How well do first-principles methods describe C4H6CdO2S4 (C2/c)?

Volume: calculated: r2SCAN+rVV10 12.93 Å³/atom | measured: 13.21 Å³/atom (123 K, diffraction)